TlBiS$_{2}$ [C2/c, monoclinic] / r²SCAN+rVV10 / mean atomic volume 27.4 Å³/atom [experimental value: TlBiS2 (R-3m): volume = 26.59 Å³/atom (295 K, diffraction)]
Mn2SnN4 [Fd-3m] / r2SCAN meta-GGA / net magnetic moment μ 0.00 μB/atom
Sr$_{2}$NF [Fd-3m, cubic] / DD-r²SCANH with spin-orbit coupling / DD-r2SCANH minimum direct gap minus fundamental gap 0.00 eV
LuAcWO6 [P-6c2] / r2SCAN meta-GGA / net magnetic moment μ 0.00 μB/atom
Ba3Er2O6 [R-3c], compare: mixture / RPBE against the same mixture / RPBE energy relative to the mixture of competing phases 12 meV/atom
Y$_{6}$Fe$_{14}$Co$_{8}$Al [Fm-3m, cubic] / r2SCAN meta-GGA / largest atomic magnetic moment 2.80 Bohr magnetons / μ_0M_s 1.21 T / unsigned degree of spin polarisation at E$_{F}$ 27 % / min(E$_{non}$-FM) − E$_{FM}$ 121 meV per magnetic atom
A-site-ordered spinel CuInCr$_{4}$Se$_{8}$ / r2SCAN meta-GGA / net magnetic moment μ 0.86 μB/atom
Na$_{2}$FeF$_{4}$ [Cmmm, orthorhombic] / r²SCAN+rVV10 / ΔE$_{f}$ -2.70 eV/atom
Ba₂LaO₆Ru [C2/m] / r2SCAN meta-GGA / transport spin polarization for the optimal current direction 0.0 % / largest altermagnetic band splitting 0.00 eV / mean altermagnetic band splitting 0.000 eV
NaLaTc$_{2}$O$_{6}$ [Pmc2$_{1}$, orthorhombic] / r2SCAN meta-GGA / ΔE$_{f}$ -2.30 eV/atom
Nd$_{3}$Cu$_{3}$Bi$_{4}$ [I-43d, cubic] / DFT (PBE) (remark: 4f moments left out) / net magnetic moment μ 0.00 μB/atom
Sr$_{3}$Fe$_{2}$O$_{5}$Cl$_{2}$ [I4/mmm, tetragonal] / r²SCAN+rVV10 / calculated density 4.77 g/cm3 / E$_{compound}$ − E$_{competing}$ phases -25 meV/atom / E$_{coh}$ 5.32 eV/atom